DFT results

According to evGW0@PBEsol, GeBi4Te7 [P-3m1] (-2.4% [11-20] uniaxial strain, lateral dimensions fixed) has a calculated minimum direct energy gap of 0.705 eV. Experimentally, unstrained GeBi4Te7 (P-3m1) has a band gap of 0.21 eV (powder, temperature dependence of resistivity in the intrinsic region).

At the CAM-B3LYP level, LiCa2AsO [P4/mmm] (on the lattice of LiCa2PO) shows a calculated minimum direct energy gap of 3.672 eV.

According to HSE06, Be3Zn3SeTe5 [P3m1] has a calculated minimum direct energy gap of 1.944 eV.

According to DD-RSH-CAM, Cd3SnTe4 [I-42m] has a calculated minimum direct energy gap of 2.144 eV.

At the BEEF-vdW level, BaPdH2 [R-3m] shows a calculated minimum direct energy gap of 1.068 eV.

At the HSE06+D3 level, GaCl2Br [C2/m] shows a calculated minimum direct energy gap of 5.125 eV.

According to HSE06, GeSe2 [Pa-3] (in the unit cell of PbSe2) has a calculated minimum direct energy gap of 1.044 eV. When unstrained GeSe2 (P21/c) is measured, the band gap is 2.5 eV (crystalline).

At the revTPSS level, KScTi2O6 [Imm2] shows a calculated minimum direct energy gap of 2.548 eV.

At the r²SCAN+D3(BJ) level, 1T-HfSe2 [P-3m1] (-1% uniaxial strain along [11-20]) shows a calculated minimum direct energy gap of 1.687 eV. In the lab, unstrained HfSe2 (1T, P-3m1) shows a smallest direct gap of 2.02 eV (reflectivity).

According to LDA (VWN), LuScTe2BrCl [Pmm2] (+3% biaxial strain in the (001) plane) has a calculated minimum direct energy gap of 1.045 eV.

According to HSE06, Ga2Al3N5 [Imm2] (at 10 GPa) has a calculated minimum direct energy gap of 4.666 eV. As measured, Ga2Al3N5 (alloy, P63mc) has a band gap of 5.0 eV (film, 10 K, band-edge photoluminescence peak).

At the HSE06 level, Cs2Li3I5 [C2/m] (at 4 GPa) shows a calculated minimum direct energy gap of 5.109 eV.

At the rev-vdW-DF2 level, SrCu2SiS3Se [P1] shows a calculated minimum direct energy gap of 1.544 eV.

According to r²SCAN+rVV10, GaAl6P7 [I-4m2] has a calculated minimum direct energy gap of 1.892 eV.

At the HSE06 level, HgBe3S2Se2 [Pmm2] (+0.8% biaxial strain in the (001) plane) shows a calculated minimum direct energy gap of 2.445 eV.

At the PBEsol0 level, Mg3ZnO4 [P3m1] ([0001] axis strained uniaxially by -2%) shows a calculated minimum direct energy gap of 4.528 eV.

According to HSE06, HgGaAlS3Se [P1] (-2% biaxial strain in the (010) plane) has a calculated minimum direct energy gap of 2.533 eV.

At the RS-DDH level, SrZn2O3 [Immm] (under biaxial strain of -1.5% in the (001) plane) shows a calculated minimum direct energy gap of 4.140 eV.

According to DD-r²SCANH, Li2ScTlS2Se2 [P1] ([010] axis strained uniaxially by -0.75%) has a calculated minimum direct energy gap of 3.341 eV.

According to r²SCAN, Sc4GaN5 [R-3m] has a calculated minimum direct energy gap of 1.731 eV.

According to LDA, Al4AsSb3 [Amm2] has a calculated minimum direct energy gap of 0.396 eV.

According to PBEsol+D4, NS [P21/c] (pressurized to 1.5 GPa) (remark: doubtful: a label or description may not fit the structure that was computed) has a calculated minimum direct energy gap of 1.940 eV.

According to DD-RSH-CAM+SOC, Lu2HfZrN2O4 [C2] has a calculated minimum direct energy gap of 4.861 eV.

At the GW (G0W0 from r²SCAN) level, InB3N4 [Cm] (under biaxial strain of -0.5% in the (001) plane) shows a calculated minimum direct energy gap of 1.629 eV.

According to DD-r²SCANH, HfGeO4 [Cmmm] (pressurized to 5 GPa) has a calculated minimum direct energy gap of 4.335 eV.

According to PBEsol, ScAgTe2 [P-421m] has a calculated minimum direct energy gap of 0.503 eV.

According to evGW0@PBEsol, Ca2MgSe3 [P-3m1] (in the unit cell of Ca2MgS3) has a calculated minimum direct energy gap of 4.531 eV.

At the HSE06 level, BeZnGe2As4 [I-4] ([110] axis strained uniaxially by +0.5%) shows a calculated minimum direct energy gap of 1.552 eV, a strain energy of 0.209 meV/atom and a uniaxial stress (tension positive) of 0.631 GPa.

At the SCAN0 level, ZrMo2S8 [P-3m1] shows a calculated minimum direct energy gap of 1.934 eV.

According to TASK, B5N2P2As [I-4m2] has a calculated minimum direct energy gap of 0.485 eV.

According to HSE06, brownmillerite Ba2In2O5 ([100] axis strained uniaxially by +2.4%) has a calculated minimum direct energy gap of 2.093 eV. Measurements on Ba2In2O5 (Ima2) find an optical gap of 2.94 eV (at an unstated temperature, by diffuse reflectance spectroscopy, on a polycrystal).

According to HSE06+D3, AsSI [P3m1] has a calculated minimum direct energy gap of 2.143 eV.